Crystal, Space group, Case, measured, Method, Remark, Result
GaAl2P3, Imm2, -, -, PBEsol, -, wavenumber of the lowest-lying optical phonon at the Brillouin zone centre (negative if imaginary) 112.2 1/cm
Ni3CuAl4, R-3m, -2% biaxial strain in the (0001) plane, -, SevenNet-l3i5 (machine-learned potential), -, V/N 12 Å³/atom
ordered Ge0.25Si0.75, P2/m, -0.5% axial strain in the [100] direction, -, GLLB-SC, -, theoretical band-gap energy 0.5 eV
AuCu3-type YIn3, -, -, -, r2SCAN, doubtful, mean Fermi velocity ⟨v_F⟩ 6.803 10⁵ m/s
Ga3P2Bi, I-4m2, -, -, PET-OMAD-S (machine-learned potential), -, C44 41.34 GPa; VRH Poisson's ratio 0.290; longitudinal sound speed in the polycrystalline material 4.238 km s⁻¹; v_t (polycrystal) 2.304 km s⁻¹; Θ_D (elastic) 267.5 K
GeSiO4, Cmmm, -1% biaxial strain in the (100) plane, -, PBEsol, -, theoretical smallest direct gap 3.313 eV
Pb2CuO3, Immm, -, -, MACE-MPA-0 (machine-learned potential), -, V/N 16 Å³/atom
HfZrSi2O8, I-4m2, +1.2% axial strain in the [100] direction, -, PBE, -, "wavenumber of the lowest-lying optical phonon at the Brillouin zone centre (negative if imaginary) 146.3 1/cm; orientationally averaged electronic relative permittivity ε_r,∞ 4.040; long-wavelength index of refraction (isotropic average) 2.010"
Cd2ZnF6, Immm, at 12 GPa, -, PBEsol, doubtful, harmonic average of the effective mass of holes over crystal directions 3.456 mₑ
hexagonal GST147, -, under biaxial strain of +3% in the (0001) plane, "GeSb4Te7 (amorphous): optical gap 0.5 eV (film, optical transmission)", rSCAN, doubtful: the gap is so narrow that the bands may be crossed or inverted, theoretical band-gap energy 0.1 eV
NaCdSb, Pnma, "biaxially strained by +1.6% in the (001) plane, cell otherwise fixed", -, PBEsol, without LO-TO splitting, maximum zone-center phonon frequency (no LO-TO splitting) 148 1/cm
wurtzite ZnSe, P63mc, +3% biaxial strain in the (0001) plane, unstrained ZnSe (P63mc): volume 22.39 Å³/atom (diffraction), PBEsol, -, V/N 23 Å³/atom
Hg2PCl, R3m, -, -, r2SCAN, doubtful: it includes the strain energy of another functional's geometry, heat of formation -0.2 eV/atom
TiMo3S7Se, P3m1, -, -, rev-vdW-DF2, -, theoretical band-gap energy 0.0 eV
Sn3SeTe2, P-3m1, under biaxial strain of -1.2% in the (0001) plane, -, PBE, -, wavenumber of the lowest-lying optical phonon at the Brillouin zone centre (negative if imaginary) -27.73 1/cm
ZnCd2WN4, Pc, -, -, PBE, -, m_e* 0.76 mₑ
hexagonal zinc(II) sulfide, -, -, "ZnS (phase not stated): static permittivity 8.32 (298 K, eps11, clamped, at 10 kHz)", PBEsol, -, static ε_r 9
MnMoN2, P-6m2, -, -, PW91, not the ground state, magnetic moment 0.8 μB per atom
Zr3CN, R-3, -0.8% uniaxial strain along [0001], -, r2SCAN, -, "near-Fermi-level density of states (DOS, window half-width ≈ 0.2 eV) 0.703 states/eV per atom; energy relative to the unstrained structure 0.899 meV/atom; tension-positive uniaxial stress -2.391 GPa"
Rb3Ni2O4, Cc, -, -, r2SCAN, -, max. atomic spin moment m_s 1.780 μ_B
CsKTeCl6, F-43m, -2% axial strain in the [110] direction, -, HSE06@PBE, -, theoretical band-gap energy 3.4 eV
AuGaSe2, P3m1, -, -, PET-MAD-S 1.6 (machine-learned potential), -, heat of formation -0.3 eV/atom
Zn2InAl3O8, Cm, -, -, PBE, -, V/N 11 Å³/atom
lead monoxide, -, ultrathin sheet, -, r2SCAN, -, harmonic average of the effective mass of holes over crystal directions 1.795 mₑ